[DFT (PBEsol)] Ti6Sn2O (space group Fm-3m): cell volume per atom = 15.6 Å³/atom
[DFT (PBEsol)] Tl2SeCl2Br4 (space group I4/m): cell volume per atom = 28.4 Å³/atom
[PBEsol+D3] La4SiGeBr4 (space group P2/m): cell volume per atom = 31.2 Å³/atom
[DFT (PBEsol)] D022 TaAl3 (space group I4/mmm): cell volume per atom = 15.6 Å³/atom; vs expt.: volume 15.75 Å³/atom (293 K, diffraction)
[DFT (r2SCAN)] Mn2Fe2Pt4Ni5 (space group Cm): cell volume per atom = 12.9 Å³/atom
[hybrid DFT (HSE06)] Ca6HfS8 (space group Fm-3m): cell volume per atom = 24.1 Å³/atom
[hybrid DFT (HSE06)] YScCSe (space group R3m): cell volume per atom = 18.1 Å³/atom
[DFT (PBEsol)] Rb3KSn2I12 (space group P1): cell volume per atom = 41.1 Å³/atom
[DFT (r2SCAN)] KRbCd2Ir2Cl12 (space group C2): cell volume per atom = 28.9 Å³/atom
[PET-OMat-S (machine-learned potential)] Sn2SiTeSe2S (space group Cm): cell volume per atom = 32.5 Å³/atom
[HSE06+D3] hafnium disulfide (space group R-3m): cell volume per atom = 23.2 Å³/atom
[DFT (LDA)] CuZn3Ga (space group Cmcm): cell volume per atom = 13.7 Å³/atom